Calculated properties

PBE+D3(BJ) gives Ga6SeS5 (Cm, monoclinic) ((100) biaxial strain, ε = +3%) a mean atomic volume of 23.1 Å^3/atom.
SevenNet-0 (machine-learned potential) predicts that body-centered tetragonal tin (I4/mmm, tetragonal) (remark: doubtful: it relaxed to a cell whose proportions differ from the given one's by over 8%) has a mean atomic volume of 28.0 Å^3/atom. When it is measured, the volume is 29.51 Å³/atom (diffraction).
r2SCAN predicts that Ba2LaNbO6 (C2/m) (-1.6% biaxial strain in the (010) plane) has a mean atomic volume of 15.9 Å^3/atom. Measurements on unstrained Ba2LaNbO6 (C2/m) find a volume of 15.61 Å³/atom (300 K, diffraction).
MACE-MPA-0 (machine-learned potential) predicts that LuAlO3 (LuAP) (Imma, orthorhombic) has a mean atomic volume of 10.1 Å^3/atom.